Computed values

Li3Be2(PO4)F4 in I-4, (101)-oriented surface / DFT (r2SCAN) / surface energy 0.7 J/m2
BiGa3O6 in Pbca / r2SCAN+rVV10 / net moment 0.0 μB/atom
Y9Fe4Ni2 in P-1 / DFT (r2SCAN) / calculated band gap 0.0 eV
T′-La2CuO4 in I4/mmm / hybrid DFT (HSE06) / volume 14 Å³/atom; vs lab value: La2CuO4 (Cmce): volume 13.58 Å³/atom (diffraction)
orthorhombic Ba2SiO4, pH: 7 / a Pourbaix diagram (r2SCAN, with tabulated energies of ions and oxides) / driving force to decompose in water at pH 7 and 1.23 V 0.31 eV per atom / share of its atoms other than O and H that dissolve or leave as gas at pH 7 and 1.23 V 100 % / volume of the solids with oxygen that it turns into at pH 7 and 1.23 V, over its own 0.0
V2TcCo3Si2 in Pn-3m / DFT (r2SCAN) / net moment 0.5 μB/atom
K4Al3Si3O12 in P-43n / DFT (r2SCAN) / bulk modulus 55 GPa
PtWSe3 in Pm / r2SCAN+rVV10 / net moment 0.0 μB/atom